CsRbTe (space group No. 129), +1.5% biaxial strain in the (001) plane
functional: r²SCAN
minimum optical phonon frequency ω_min at the Γ point (imaginary modes negative): 39.11 cm⁻¹
mean high-frequency relative permittivity: 3.244
long-wavelength refractive index n_∞ averaged over polarisation directions: 1.801
optical anisotropy Δn (n_e − n_o): -0.002

In2AlNSb2 (space group No. 156)
functional: BLYP
density of states N(E) averaged over approximately E_F ± 0.2 eV: 0.198 states/eV per atom

Na2Pb2S3 (space group No. 12)
functional: r²SCAN
minimum optical phonon frequency ω_min at the Γ point (imaginary modes negative): 29.68 cm⁻¹
mean high-frequency relative permittivity: 5.898
long-wavelength refractive index n_∞ averaged over polarisation directions: 2.429

Y3Sc2Ga2N7 (space group No. 166)
functional: PET-MAD-S 1.6 (machine-learned potential)
average volume per atom: 12.1 Å³/atom

InSbO3 (space group R3m)
functional: HSE06+BSE
589 nm refractive index with excitonic contributions included: 2.203

CdSn2Se3 (space group P-3m1)
functional: MACE-MPA-0 (machine-learned potential)
remark: without LO-TO splitting
top zone-centre optical mode: 150 cm⁻¹

Li2BeSiSe4 (space group No. 82)
functional: GGA-PBEsol
m_e*: 0.41 m_e

ringwoodite (Mg2SiO4)
functional: optB88-vdW
average volume per atom: 9.7 Å³/atom
measured: volume 9.36 Å³/atom (diffraction)

Cd2GeSiAs4 (space group No. 82), at 3 GPa
functional: PET-OMat-S (machine-learned potential)
remark: without LO-TO splitting
top zone-centre optical mode: 381 cm⁻¹

InGa4P5 (space group No. 160), +2% uniaxial strain along [0001]
functional: MACE-MPA-0 (machine-learned potential)
average volume per atom: 22.3 Å³/atom

Hf2Mo (space group No. 139)
functional: r2SCAN+rVV10
enthalpy of formation: 0.00 eV per atom

AlNbO4 (space group No. 216)
functional: optB88-vdW
average volume per atom: 24.4 Å³/atom

BeCu2GeTe2Se2 (space group No. 5)
functional: r2SCAN+D3(BJ)
average volume per atom: 22.5 Å³/atom

Ir2Rh2Cu (space group No. 8)
functional: PET-OMat-S (machine-learned potential)
bulk modulus B: 250 GPa

TaCoAl5 (space group No. 123)
functional: EAM (force field)
remark: doubtful: it relaxed to a cell whose proportions differ from the given one's by over 8%
Hill shear modulus: 16.93 GPa
Young's modulus (Voigt–Reuss–Hill average): 46.78 GPa
elastic modulus C11: 71.99 GPa
elastic modulus C12: 65.49 GPa
elastic modulus C13: 57.82 GPa
elastic modulus C33: 85.08 GPa

TaZr2TiN4 (space group No. 25), on the lattice of HfZr2TiN4
functional: rev-vdW-DF2
calculated VBM–CBM gap: 0.00 eV